First-principles data

[PBEsol] Mg2YCo2 (I4/mmm, tetragonal): DOS near E_F (about ±0.2 eV) = 1.072 states/eV per atom, spin polarization around the Fermi energy = -48.59 %, Voigt–Reuss–Hill shear modulus = 28.40 GPa, VRH-averaged elastic modulus E = 75.72 GPa, elastic stiffness c11 = 109.3 GPa, elastic stiffness c12 = 57.03 GPa
[HISS] Sc2AgAl (Cmcm, orthorhombic), on the lattice of Sc2AgZn: DOS near E_F (about ±0.2 eV) = 0.477 states/eV per atom
[r²SCAN+SOC] W3Mo5 (Im-3m): DOS near E_F (about ±0.2 eV) = 0.494 states/eV per atom
[r²SCAN+D3(BJ)-ATM] Ti2Cu3Ga (R-3m, rhombohedral): DOS near E_F (about ±0.2 eV) = 0.509 states/eV per atom, spin polarization around the Fermi energy = -10.59 %, max. atomic spin moment m_s = 1.195 μ_B
[r²SCAN] Pt2Cu5Ni (I4/mmm, tetragonal), +2% biaxial strain in the (100) plane, other dimensions held (remark: doubtful: the average over energy may be far from the value at the Fermi level itself, and can even change the other way): DOS near E_F (about ±0.2 eV) = 0.680 states/eV per atom
[PBEsol] Nb3Ge (Pm-3m, cubic): DOS near E_F (about ±0.2 eV) = 1.045 states/eV per atom, mean magnitude of the group velocity on the Fermi surface = 3.572 10⁵ m/s, orientationally averaged unscreened plasma frequency = 5.374 eV, product of resistivity and electron mean free path, averaged over directions = 8.422 10⁻¹⁶ Ω m²; vs experimental value: Nb3Ge (Pm-3n): plasma energy 4 eV (film, far-infrared transmission)
[HSE06] Au2Cu2SnBi (I4mm, tetragonal): DOS near E_F (about ±0.2 eV) = 0.289 states/eV per atom
[WC] Zn2Si (R-3m, rhombohedral): DOS near E_F (about ±0.2 eV) = 0.315 states/eV per atom
[r²SCAN+rVV10] half-Heusler ZnNiSb: DOS near E_F (about ±0.2 eV) = 0.354 states/eV per atom, mean magnitude of the group velocity on the Fermi surface = 8.996 10⁵ m/s
[LDA] Zr3SeTe5 (P3m1, trigonal), +0.8% biaxial strain in the (0001) plane: DOS near E_F (about ±0.2 eV) = 0.286 states/eV per atom
[r²SCAN+D3(BJ)] ScInSb2Se2Te4 (Pm, monoclinic): DOS near E_F (about ±0.2 eV) = 0.072 states/eV per atom
[HSE06] HfNi2P2 (I4/mmm, tetragonal): DOS near E_F (about ±0.2 eV) = 0.170 states/eV per atom, Voigt–Reuss–Hill shear modulus = 73.75 GPa, VRH-averaged elastic modulus E = 197.5 GPa, elastic stiffness c11 = 316.6 GPa, elastic stiffness c12 = 98.75 GPa, elastic stiffness c13 = 177.2 GPa